How well do first-principles methods describe Pb8MnSi6O21 (R-3c)?

Density
- lab: 6.84 g/cm³ (barysilite, calculated from X-ray cell)
- lab: 6.72 g/cm³ (barysilite)
- calculated, r2SCAN+U: 6.85 g/cm³

Volume
- lab: 14.84 Å³/atom (diffraction)
- calculated, r2SCAN+U: 14.93 Å³/atom